Task: estimate the OFR2 result for the hafnium gallium nitride Hf₂GaN [R3m] (at 2.5 GPa).
Answer: volume 15 Å³/atom

Q: What does AM05 give for tantalum(II) oxide (TaO) [P4/nmm] (+2.4% uniaxial strain along [001])?
A: The volume is 11 Å³/atom.
Experimentally, unstrained TaO (Fm-3m) has a volume of 10.81 Å³/atom (diffraction).

Task: estimate the DFT (r2SCAN) result for chalcopyrite cadmium silicon diarsenide [I4̄2d] (+2% biaxial strain in the (100) plane).
Answer: volume 24 Å³/atom

Q: What does PET-OMat-S (machine-learned potential) give for chalcopyrite zinc tin diphosphide [I4̄2d] (at 2 GPa)?
A: The volume is 23 Å³/atom.